UCo$_{6}$Ge$_{6}$ (space group P6/mmm, hexagonal); r2SCAN meta-GGA; volume 13 Å3/atom
Pt$_{2}$CuAl (space group P4/mmm, tetragonal); r2SCAN meta-GGA; net spin moment 0.0 μ_B/atom
PbTb2Te4(101) slab (space group Pnma); r2SCAN+rVV10; surface energy per unit area 0.6 J/m²
Ti$_{4}$SnO$_{10}$ (space group P$\bar{4}$2$_{1}$m, tetragonal); r2SCAN meta-GGA; density ρ 4.84 g/cm³; decomposition energy ΔE$_{d}$ (compound minus competing phases) 27 meV per atom; atomisation energy per atom 6.37 eV/atom
Y$_{2}$O$_{2}$Te (yttrium oxytelluride) (space group I4/mmm, tetragonal), (105)-oriented surface; r2SCAN meta-GGA; surface energy per unit area 0.8 J/m²
ordered In$_{1.5}$Ga$_{0.5}$O$_{3}$ (space group R$\bar{3}$, rhombohedral), Fe at an interstitial site (Fe$_{\mathrm{i}}$); r2SCAN, against HSE06's band edges; depth ΔE of the deepest defect level from the closer of E$_{c}$ and E$_{v}$ 1.02 eV
In$_{12}$OsV$_{3}$O$_{28}$ (space group Imm2, orthorhombic); HSE06 hybrid DFT; calculated bandgap energy 1.8 eV
δ-strontium metasilicate; r2SCAN (on a learned potential's structures, which DFT didn't relax again where its forces were small, with any size correction from that potential's own relaxations) (remark: here with no correction for the supercell's size); 3D migration barrier of interstitial H 0.705 eV
BaSrRuO$_{4}$ (space group I4mm, tetragonal); r2SCAN meta-GGA (remark: the magnetic order is undecided); maximum local moment m$_{max}$ 1.10 μB; μ_0M_s 0.23 T; unsigned degree of spin polarisation at E$_{F}$ 95 %; E(lowest non-FM order) − E(FM) 2 meV per magnetic atom
MgZr6Pb (space group P-6m2); r2SCAN meta-GGA; density ρ 7.11 g/cm³; atomisation energy per atom 4.94 eV/atom; DOS at the Fermi level 0.45 per eV per atom
KYCu$_{2}$O$_{4}$ (space group P4/mmm, tetragonal); r2SCAN meta-GGA; rigidity modulus 59 GPa; Young's modulus E 148 GPa
Mg7Si8O22(O2) (space group C2/m), (110) surface; r2SCAN meta-GGA; E$_{vac}$ − E$_{VBM}$ 7.8 eV
TiTa$_{8}$W$_{2}$ (space group C2/m, monoclinic); r2SCAN meta-GGA (remark: 49% if the elements aren't told apart); percentage of total facet area from the dominant form in the equilibrium morphology 19 %
NbV$_{3}$O$_{8}$ (space group Cm, monoclinic); r2SCAN+U; net spin moment 0.0 μ_B/atom
(110) Mo$_{4}$N$_{3}$ surface (space group I4/mmm, tetragonal); r2SCAN meta-GGA (remark: perhaps lowered by a distortion); surface energy per unit area 1.4 J/m²
(110) Ho$_{3}$Ni$_{6}$Ga$_{2}$ surface (space group Im$\bar{3}$m, cubic); RPBE; E$_{ads}$(H) from RPBE -0.77 eV
MoAs$_{2}$O$_{7}$ (space group P2$_{1}$/c, monoclinic); r2SCAN, of the electrons alone, at long wavelengths; Δn 0.130; index of refraction 1.879
TmPt3Si2 (space group Imma); r2SCAN meta-GGA; density ρ 13.54 g/cm³; decomposition energy ΔE$_{d}$ (compound minus competing phases) 187 meV per atom; DOS at the Fermi level 0.43 per eV per atom
La$_{3}$Sb$_{5}$O$_{12}$ (space group I$\bar{4}$3m, cubic), Hg at the Sb position (Hg$_{\mathrm{Sb}}$); r2SCAN, against HSE06's band edges; donor ionization energy 3.25 eV; E$_{A}$ − E$_{V}$ 1.06 eV; depth ΔE of the deepest defect level from the closer of E$_{c}$ and E$_{v}$ 1.06 eV
Aurivillius-phase strontium bismuth tantalate (space group Cmc2$_{1}$, orthorhombic); r2SCAN+rVV10; volume 14 Å3/atom [observed: volume 13.64 Å³/atom (diffraction)]
NiSeO$_{4}$ (nickel selenate) (space group Cmcm, orthorhombic), neutral vacant O site (Va$_{\mathrm{O}}$); r2SCAN+U with the RPA's correction; RPA-corrected E$_{f}$(V_O) 1.01 eV
ThAl12 (space group I4/mmm); r2SCAN meta-GGA; net spin moment 0.0 μ_B/atom
La4Al6O15 (space group C2/c); HSE06 hybrid DFT; formation energy per atom -3.3 eV/atom
BaCaSi (space group Pnma, orthorhombic); r2SCAN+rVV10; density ρ 3.49 g/cm³; decomposition energy ΔE$_{d}$ (compound minus competing phases) -39 meV per atom; atomisation energy per atom 3.64 eV/atom
Ag2In2Te3Se (space group C2), interstitial F; a hydrogen-like model (on r2SCAN+rVV10's band mass) (remark: a hydrogen-like estimate); E$_{A}$ − E$_{V}$ 0.05 eV; depth ΔE of the deepest defect level from the closer of E$_{c}$ and E$_{v}$ 0.05 eV
Cu$_{2}$CdSiSeS$_{3}$ (space group Cm, monoclinic); r2SCAN+rVV10; volume 20 Å3/atom
La$_{2}$Bi (space group I4/mmm, tetragonal); r2SCAN+rVV10; bulk modulus B 51 GPa
Sr$_{2}$HfS$_{4}$ (space group Pbca, orthorhombic); HSE06 hybrid DFT; formation energy per atom -2.1 eV/atom
Ba2CaWO6 (space group I4/m), (001) surface; r2SCAN meta-GGA; surface energy per unit area 1.1 J/m²
Ca$_{2}$SnS$_{4}$ (space group Cmmm, orthorhombic), neutral vacant S site (Va$_{\mathrm{S}}$), S-rich conditions; r2SCAN meta-GGA; energy of formation 2.1 eV
Nb$_{4}$O$_{5}$ (space group P4$_{2}$/nmc, tetragonal), Cu at an interstitial site (Cu$_{\mathrm{i}}$); r2SCAN meta-GGA (remark: may include the filling of a band); binding energy of a single interstitial Cu atom -3.82 eV
(11$\bar{2}$3) KZnAs surface (space group P6$_{3}$/mmc, hexagonal); r2SCAN+rVV10; surface energy per unit area 0.6 J/m²